DFT results

| compound | symmetry | system | functional | remark | result | lab value |
|---|---|---|---|---|---|---|
| LaHBrI | R3m, rhombohedral | at 1 GPa | HSE06+D3 | - | theoretical smallest direct gap 4.422 eV | - |
| Ag2SiSe3 | Cmc21 | - | PET-OMat-S (machine-learned potential) | - | shear modulus (Hill average) 13.77 GPa; Young's modulus (Hill average) 37.46 GPa; highest zone-centre vibration of the computed cell 427.3 cm⁻¹; Poisson's ratio (Hill average) 0.360; longitudinal speed of sound in a polycrystal 3.474 km/s; transverse speed of sound in a polycrystal 1.624 km/s | - |
| Mg2CdZnS4 | P-4m2 | - | DD-RSH-CAM+SOC | - | theoretical smallest direct gap 4.153 eV | - |
| Pb3S2Se | C2/c, monoclinic | - | HSE06 | - | theoretical band gap 0.87 eV | - |
| LaYAgZn | P4mm | - | PBEsol | - | bulk modulus 62 GPa | - |
| Mg3V2O8 | Cmce, orthorhombic | +3.6% uniaxial strain along [001], other dimensions held | PBEsol | - | energy relative to the unstrained cell 8.213 meV/atom; uniaxial stress, positive in tension 6.353 GPa | - |
| Ta2Ge | I4/mmm, tetragonal | - | SOGGA | - | formation energy -0.24 eV/atom | - |
| Sr2TlInBr2Cl4 | P1 | - | MACE-MPA-0 (machine-learned potential) | - | bulk modulus 15 GPa | - |
| ordered Sr0.75Ca1.25As | C2, monoclinic | - | r2SCAN | - | lattice constant a 6.613 Å; lattice constant b 16.18 Å; lattice constant c 6.610 Å; density 3.582 g/cm³; mean distance to the nearest neighbour 3.035 Å; β of the conventional cell 90.26 ° | - |
| delta′-NbN | P6_3/mmc, hexagonal | at 10 GPa | PBEsol | - | elastic constant C13 216.7 GPa; elastic constant C33 719.9 GPa; elastic constant C44 238.9 GPa; Poisson's ratio (Hill average) 0.253; longitudinal speed of sound in a polycrystal 8.868 km/s; transverse speed of sound in a polycrystal 5.098 km/s | NbN (hexagonal epsilon-NbN, P63/mmc) at ambient pressure: Poisson's ratio 0.272 (ceramic, 300 K, ultrasonic interferometry), longitudinal speed of sound 8.77 km/s (ceramic, 300 K, ultrasonic interferometry), transverse speed of sound 4.91 km/s (ceramic, 300 K, ultrasonic interferometry) |
| MnGa | P213 | - | PBEsol | - | density of states within about 0.2 eV of the Fermi level 0.883 states/eV per atom; spin polarisation near the Fermi level -24.74 %; largest spin moment on one atom 2.087 μB | - |
| Ti2Si3C5 | I-4m2, tetragonal | - | r2SCAN | - | hole mass (harmonic mean over directions) 0.669 m_e | - |
| Ta2TiN3 | Cm | - | PBEsol+DMFT | - | largest lasting moment of a d shell in the paramagnet 0.196 μB; largest instantaneous moment of a d shell 1.436 μB; mass enhancement of the quasiparticles 1.116 | - |
| NbW3VC5 | P3m1, trigonal | - | HISS | - | density of states within about 0.2 eV of the Fermi level 0.357 states/eV per atom | - |
| Mo2Al | Cmcm, orthorhombic | - | r2SCAN+D3(BJ) | - | theoretical band gap 0.00 eV | - |
| Cs3SO4Cl | P-43m, cubic | - | MN15-L | - | mean electron effective mass 0.56 m_e | - |
| CsH | P6_3/mmc, hexagonal | - | AFQMC | - | cohesive energy 1.798 eV/atom | CsH (Fm-3m): cohesive energy 82.7 kcal/mol (298 K) |
| ordered Rb0.5Na0.5Br | P4/nmm, tetragonal | - | BEEF-vdW | - | formation energy -1.81 eV/atom | - |
| Ag3AlIn2Te6 | C2, monoclinic | - | HSE06 | - | formation energy -0.43 eV/atom | - |
| Ti2TaNbN4 | I4/mmm, tetragonal | - | MACE-MPA-0 (machine-learned potential) | - | lowest optical phonon at the zone centre (negative if imaginary) 33.15 cm⁻¹ | - |
| NaRhTe2 | R-3m, rhombohedral | - | PBEsol | doubtful | static dielectric constant 25.8 | - |
| IrPtRh2 | P2/m, monoclinic | - | HSE06 | - | density of states within about 0.4 eV of the Fermi level 1.038 states/eV per atom; highest zone-centre vibration of the computed cell 238.8 cm⁻¹; energy of mixing from IrRh and PtRh in the R-3m structure 33.44 meV/atom | - |
| LaAgIn5 | P4/mmm | - | r2SCAN+SOC | - | formation energy -0.36 eV/atom | - |
| HgIn4P4Se | R3m, rhombohedral | - | DD-r2SCANH+SOC | - | theoretical band gap 1.02 eV | - |